DFT results

FeRuAl2 (Fm-3m) by DFT (LDA) → atomic volume 12.1 Å³/atom
FeHfF₆ (No. 71) by r2SCAN+U → atomic volume 16.8 Å³/atom
Ba₈Mn₁₃Ge₃O₄₀ (No. 10) by r2SCAN+U → atomic volume 12.8 Å³/atom
CrNbCl₆ (No. 12) by r2SCAN+U+rVV10 → atomic volume 25.2 Å³/atom
ZrMnSiH (P4/nmm), no spin by DFT-PBE → atomic volume 12.1 Å³/atom
NaCaCrF₆ (No. 182) by DFT-PBEsol → atomic volume 13.5 Å³/atom
HfBrCl (No. 11) by HSEsol → atomic volume 25.1 Å³/atom
LaAcNiO4 (Cmc21) by DFT-r2SCAN → atomic volume 14.9 Å³/atom
Li₂CdSi (No. 194) by DFT-r2SCAN → atomic volume 17.8 Å³/atom
Na₂LaBiTe₄ (No. 12) by HSE06+D3 → atomic volume 31.2 Å³/atom
ScCrB₄ (No. 55) by DFT-r2SCAN → atomic volume 9.0 Å³/atom
LaSbAs (C2/m) by r2SCAN+rVV10 → atomic volume 27.0 Å³/atom
RbIn₂SbO₆ (No. 148) by DFT-r2SCAN → atomic volume 18.0 Å³/atom
YCo₂B₆ (No. 71) by DFT-r2SCAN → atomic volume 8.8 Å³/atom
CrC2O4·2H2O (I222) by r2SCAN+U+rVV10 → atomic volume 11.7 Å³/atom
CsCrMo₂O₈ (No. 164) by r2SCAN+U → atomic volume 18.7 Å³/atom
BeThF₆ (No. 82) by PBE0 → atomic volume 15.5 Å³/atom
alpha-AlO(OH) by DFT-r2SCAN → atomic volume 7.3 Å³/atom; vs measured: volume 7.38 Å³/atom (diffraction)
Ni₅MnO₆ (No. 164) by r2SCAN+U → atomic volume 9.4 Å³/atom
TiNiGe (No. 166) by DFT-r2SCAN → atomic volume 14.6 Å³/atom
WFeC (No. 62), without spin polarization by DFT-r2SCAN → atomic volume 10.1 Å³/atom
FeCr₂Se₄ (No. 12) by DFT-r2SCAN → atomic volume 19.4 Å³/atom
Ni3Sb (Pmmn) by DFT-r2SCAN → atomic volume 12.5 Å³/atom; vs measured: volume 13.02 Å³/atom (diffraction)
CoFeN (P4mm) by DFT-r2SCAN → atomic volume 9.8 Å³/atom